DFT results

ScYAlInO6 [R3]; SevenNet-0 (machine-learned potential); average volume per atom 13.2 Å³ per atom
NiAs-type niobium monosulfide, +3% biaxial strain in the (0001) plane; CHGNet 0.3.0 (machine-learned potential); average volume per atom 16.0 Å³ per atom [expt.: unstrained NbS (P63/mmc): volume 15.42 Å³/atom (diffraction)]
ordered Hg0.8Zn0.2S [R3m], -0.8% biaxial strain in the (10-10) plane; PBE; average volume per atom 25.3 Å³ per atom
ordered Hf0.5Ti0.5Sn0.5Si0.5O4 [I-4m2], at 4 GPa; PBEsol; average volume per atom 11.1 Å³ per atom